MgHgZn3S5 (Imm2) by WC => mean electron mass 0.16 electron masses
Zr$_2$NiSi$_3$ (P6$_3$/mmc, hexagonal) by SevenNet-0 (machine-learned potential) => energy of formation -0.73 eV per atom
Ta$_6$NiAl (Pm$\bar{3}$, cubic) by r²SCAN => density of states within about 0.2 eV of the Fermi level 1.278 states/eV per atom, shear modulus (Hill average) 89.45 GPa, Young's modulus (Hill average) 233.4 GPa, elastic constant C11 371.7 GPa, elastic constant C12 112.8 GPa, elastic constant C44 69.58 GPa
Mn8Sn (I4/mmm) by PET-OMat-S (machine-learned potential) => bulk modulus 198 GPa
CoPt$_6$Ni (P4/mmm, tetragonal) by PET-OMat-S (machine-learned potential) => elastic constant C44 97.50 GPa, Poisson's ratio (Hill average) 0.340, longitudinal speed of sound in a polycrystal 4.195 km/s, transverse speed of sound in a polycrystal 2.066 km/s, elastic Debye temperature 282.8 K
zinc aluminum selenide (R$\bar{3}$m, rhombohedral), under biaxial strain of +1% in the (0001) plane by HSE06+D3 => computed smallest direct gap 2.077 eV, hole mass (harmonic mean over directions) 0.677 m_e, energy relative to the unstrained cell 1.789 meV/atom, mean in-plane stress, positive in tension 1.264 GPa [expt.: unstrained ZnAl2Se4 (I-4): band gap 3.52 eV (13 K, optical energy gap)]
RuAl$_5$ (P4/mmm, tetragonal) by r²SCAN => volume 15.2 Å³ per atom
Fe7Re6 (R-3m) by PET-OMat-S (machine-learned potential) => energy of formation -0.05 eV per atom
BaRuN$_3$ (Pmc2$_1$, orthorhombic) by PET-OMAD-S (machine-learned potential) => volume 18.6 Å³ per atom
La2Fe2Al2C (C2/m) by BLYP => density of states within about 0.2 eV of the Fermi level 0.687 states/eV per atom
LaZn$_2$GaAl (Imm2, orthorhombic) by MACE-MPA-0 (machine-learned potential) => bulk modulus 71 GPa
LiNbFeSn (F-43m), -0.5% biaxial strain in the (001) plane by optB86b-vdW => energy relative to the unstrained cell 0.594 meV/atom, mean in-plane stress, positive in tension -1.319 GPa
CrPt$_4$Ni$_3$ (I4/mmm, tetragonal), uniaxial [001] strain of -3.6% by HSE => computed band gap 0.00 eV
filled skutterudite LaRu$_4$Sb$_{12}$, uniaxial [001] strain of +1.5% by r²SCAN => density 8.107 g/cm³, mean distance to the nearest neighbour 2.683 Å, shortest distance from La to its first shell of neighbours 3.498 Å, longest distance from La to its first shell of neighbours 3.561 Å, mean transverse strain -0.287 %
TaCo$_2$Al$_5$ (I4/mmm, tetragonal), at a pressure of 1.5 GPa by r²SCAN => change in volume -0.907 %
C$_{20}$H$_{12}$Cl$_2$N$_4$O$_4$ (Cc, monoclinic) by DFT-LDA => computed band gap 1.35 eV